Compound  Space group  Case  Theory  Calculated E_gap [eV]  experiment
(100)-oriented Al3PAs2 surface  I-4m2  4.0 Å thin film  revPBE  2.1  -
SnPbGe6S3Se5  -  sheet  DFT (LDA)  0.9  -
(110)-oriented ordered Sn0.5Ge0.5Te surface  P4/mmm  6.1 Å thin film  DFT (LDA)  0.3  -
TlSbTe2  R-3m  -  HSE06@PBE  0.4  -
rhombohedral GaLaO3  R-3c  -  DFT-HSE06  5.1  GaLaO3 (Pnma): band gap 4.4 eV
ZB InAs  -  -  DFT-HSE06  0.0  band gap 0.35 eV (zincblende, 300 K)
Ag2NiSn  Pmn21  (100) surface, 6.8 Å film  vdW-DF-C09  0.0  -
Sn3S3TeSe2  -  isolated sheet  PBE+D3(BJ)  0.6  -